Computed values

A (100) slab of monoclinic ordered Sc0.6In0.4N (C2/m) (18.4-Å-thick slab) was studied in DFT (LDA), where its work function equals 5.41 eV.
A (11-20) slab of δ1-MoN (8.6-Å-thick slab) was studied in DFT-PBE, where its surface formation energy equals 1.83 J m⁻².
A (110) slab of tetragonal CrB (4.1-Å-thick slab) was studied in MACE-MPA-0 (machine-learned potential), where its surface formation energy equals 3.09 J m⁻².
A two-dimensional structure of monoclinic ordered W0.5Mo0.5Te2 (Cm) (3 ML) was studied in DFT (LDA), where its calculated band gap equals 0.85 eV.
A (10-10) slab of wurtzite BP (13.9-Å-thick slab) was studied in RPBE, where its calculated band gap equals 0.59 eV. When bulk BP (F-43m) is measured, the band gap is 2.0 eV (300 K).
A (010) slab of orthorhombic HfSiO4 (Cmmm) (6.5-Å-thick slab) was studied in DFT-PBEsol, where its surface formation energy equals 1.05 J m⁻².
Within DFT (r2SCAN), orthorhombic Cd3SSe2 (Immm) is found to have a ΔEf of -0.66 eV per atom.
Within HSE06@PBE, the (010) surface of BaNCSCl (P21/m) (4.6 Å film) is found to have a calculated band gap of 5.36 eV.
monoclinic TiTaGe2Si2 (C2) was studied in PET-OMat-S (machine-learned potential), where its minimum optical phonon frequency ω_min at the Γ point (imaginary modes negative) equals 115.7 cm-1.
Within DFT-PBE, a (10-10) slab of trigonal TiMoN2 (P-3m1) (4.9-Å-thick slab) (remark: doubtful: it includes the strain energy of another functional's geometry) is found to have a surface formation energy of 1.86 J m⁻².
hexagonal ordered Ta0.5Nb0.5N (P-6m2) was studied in DFT (LDA), where its minimum optical phonon frequency ω_min at the Γ point (imaginary modes negative) equals 187.6 cm-1.
Within DFT (LDA), a two-dimensional structure of triclinic TlInAl2Br8 (P-1) (2 ML) is found to have an electron affinity χ of 4.23 eV.
Within DFT (r2SCAN), a (0001)-oriented slab of Fe3Sn (approximately 8 Å thick, with Si on the outermost Sn sites) is found to have a work function of 4.65 eV.
A two-dimensional structure of VSnSeS3 was studied in MACE-MPA-0 (machine-learned potential) (remark: doubtful: the cell and its end members may not have kept one structure), where its mixing enthalpy ΔH_mix with respect to VSnSe4 and VSnS4 in the same 2D structure equals -10.93 meV per atom.
Te substituting for Br (site 2 of 2) in Li3Cl2Br (P3m1) (1 in 8) was studied in DFT-PBE, where its unit cell dimension a equals 4.012 Å, its c-axis length equals 19.65 Å, its average bond length at the dopant site (4 nearest neighbors) equals 2.741 Å and its relative change in volume per atom equals 1.058 %.
Within DFT-PBE, a (001)-oriented slab of HfNi (~10 Å thick) is found to have a D(E) averaged from about 0.2 eV below to about 0.2 eV above EF of 0.804 states/eV per atom.
Within DFT (LDA), trigonal CoNi3Ag4Cu8 (P3m1) is found to have a D(E) averaged from about 0.4 eV below to about 0.4 eV above EF of 0.727 states/eV per atom, a spin polarisation near the Fermi level of -38.94 % and a largest single-site spin moment (m_max) of 1.590 Bohr magnetons.
A (110) film of TiTaSi4 (about 8 Å thick (on the ordered crystal's own axes)) was studied in DFT (LDA), where its work function equals 4.46 eV.
Within DFT-PBE, a bromine-on-selenium substitution (site 1 of 5) in rhombohedral MnZn4Se5 (R3m) (6.67% Br doping) is found to have a unit cell dimension a of 4.058 Å, a c-axis length of 50.22 Å, an average bond length at the dopant site (4 nearest neighbors) of 2.731 Å and a relative change in volume per atom of -0.281 %.
A neutral Fe-on-Sc antisite in LiNbO3-type ScFeO3 (R3c) (40-atom cell) was studied in DFT-PBE, where its net spin magnetic moment per cell equals 5 Bohr magnetons and its largest single-site spin moment (m_max) equals 3.784 Bohr magnetons.
A neutral gallium-on-indium antisite defect in rhombohedral InGaAl2O6 (R3) (40 atoms per supercell, pure elements as reference) was studied in DFT-PBE, where its formation enthalpy equals -0.76 eV.
Within DFT (LDA), a (110) slab of tetragonal MoGeSi (I4mm) (9.1-Å-thick slab) is found to have a D(E) averaged from about 0.2 eV below to about 0.2 eV above EF of 0.545 states/eV per atom.
Within TPSS, a (100) slab of monoclinic ordered Ta0.4Nb0.6N (C2) (5.2-Å-thick slab) (remark: doubtful: it includes the strain energy of another functional's geometry) is found to have a surface formation energy of 3.29 J m⁻².
Within hybrid DFT (HSE06), a two-dimensional structure of SnPtS4 is found to have a calculated band gap of 2.19 eV.
Within DFT (r2SCAN), a (010) slab of monoclinic HfTa2NbC4 (C2/m) (7.9-Å-thick slab) is found to have a D(E) averaged from about 0.2 eV below to about 0.2 eV above EF of 0.330 states/eV per atom.
Within DFT-PBE, the (100) surface of Li2CaGeO4 (I-42m) (5.1 Å film) (remark: doubtful: it includes the strain energy of another functional's geometry) is found to have a surface formation energy of 0.89 J m⁻².
Within DFT-PBEsol, a (001) slab of cubic ZrGe (Fm-3m) (5.4-Å-thick slab) is found to have a work function of 4.40 eV.
Within DFT-PBE, a (11-20) slab of rhombohedral RbScO2 (R-3m) (9.6-Å-thick slab) is found to have a calculated band gap of 2.41 eV.
Within HSE06@PBE, a (11-20)-oriented slab of ordered Cd0.5Zn0.5Te (~9 Å thick ({110} of the parent cubic lattice), outermost Te replaced by S) is found to have an electron affinity χ of 3.73 eV.
orthorhombic TiAl (Pmmm) was studied in DFT (LDA), where its D(E) averaged from about 0.4 eV below to about 0.4 eV above EF equals 1.022 states/eV per atom.
Within DFT-PBEsol, a (010) slab of orthorhombic HfTiC (Cmmm) (7.6-Å-thick slab) is found to have a D(E) averaged from about 0.2 eV below to about 0.2 eV above EF of 0.895 states/eV per atom.
Within PBE+D3(BJ), InGaSSe (P3m1) is found to have a cell volume per atom of 25.3 Å³/atom.